Computed values

Compound, Symmetry, System, Functional, Remark, Calculated bandgap energy [eV], lab value
CaCN₂, "R-3m, No. 166", -, DFT-HSE06, -, 4.75, -
Ca₂ScTaO₆, "I4/m, No. 87", -, DFT-r2SCAN, -, 4.19, -
InP, -, under biaxial strain of -2% in the (110) plane, LDA+SOC, -, 0.58, "unstrained InP (sphalerite, F-43m): band gap 1.3 eV"
Cu3N, Pm-3m, -, PBEsol+U, -, 1.19, band gap 1.75 eV
Au2HfCl2Br4, C2/m, on the lattice of Tl2HfCl2Br4, DFT-HSE06, -, 2.28, -
2H-WS2, P63/mmc, "+1.5% biaxial strain in the (0001) plane, other dimensions held", DD-RSH-CAM, -, 1.42, "unstrained WS2 (P63/mmc): band gap 1.4 eV (bulk, indirect)"
CaIn2S4, Cccm, on the lattice of CaGa2S4, DFT-HSE06, -, 3.19, unstrained CaIn2S4 (Fd-3m): band gap 1.98 eV
Ti3MoAl2, P-3m1, -, revTPSS, -, 0.00, -
Ba2Zn, C2/m, -, r²SCAN+D3(BJ), -, 0.00, -
GaAlB₃N₅, "R3m, No. 160", P = 20 GPa, DFT-PBEsol, -, 1.90, -
Fe4Zn3GaAl4, Imm2, -, DFT-HSE06, -, 0.00, -
Hf₂ZrC, "C2/m, No. 12", -, DFT-HSE06, -, 0.00, -
SbSO, I4/mmm, -, DFT-HSE06, doubtful, 0.37, -
PdAuIn2, P-3m1, -, DFT-HSE06, -, 0.00, -
RbLi₂BiBr₃Cl₃, "P1, No. 1", +1% biaxial (100) strain at constant perpendicular cell length, HISS, -, 4.80, -
InGaAlAs₃, "P3m1, No. 156", under uniaxial strain of +3% in the [0001] direction, SCAN0, -, 1.60, -
SrLaAsS, "R3m, No. 160", -, M06-SX, -, 1.37, -
AgPt₂Zn, "I-4m2, No. 119", -, DFT-PBEsol, -, 0.00, -
NaAlSnTeSe₃, "P1, No. 1", -, optB86b-vdW, -, 1.61, -
CaZn2As2, P-3m1, -, RS-DDH, -, 0.97, -
In5AlAs6, P-4m2, -, TPSSh, -, 0.62, -
CsKCd₂SPo₂, "Cm, No. 8", -, DFT-HSE06, -, 1.65, -
InAlN2, I-42d, -1% uniaxial strain along [001], revPBE0, -, 3.23, "Al0.5In0.5N (alloy, wurtzite, P63mc): optical gap 2.56 eV (film, sputtered on sapphire, degenerate n-type 10^20-10^21 cm-3, Burstein-Moss shifted)"
MoPt, "Pmma, No. 51", under uniaxial strain of -0.5% in the [001] direction, DFT-HSE06, -, 0.00, -
Nb₂Ti₃Mn, "R-3m, No. 166", -, DFT-HSE06, -, 0.00, -
IrPd, "P-6m2, No. 187", -, DFT-HSE06, -, 0.00, -
vacancy-ordered double perovskite Cs2ZrBr6, Fm-3m, -, DD-r²SCANH, -, 5.40, "Cs2ZrBr6 (Fm-3m): optical gap 3.76 eV (nanostructure, UV-visible absorption onset)"
AcSCl, "F-43m, No. 216", -, r²SCAN+D4, -, 4.13, -
LiLu₂TaO₆, "P2₁/c, No. 14", cell parameters taken from LiLa₂TaO₆, DD-r²SCANH, -, 6.65, -
CsRbMgCdP₂, "Pmm2, No. 25", -, DD-r²SCANH, -, 1.95, -
PbB₂Se₄, "I422, No. 97", -, CAM-B3LYP, -, 5.04, -
WSn₃S₆Te₂, "P3m1, No. 156", -, DFT-HSE06, -, 0.00, -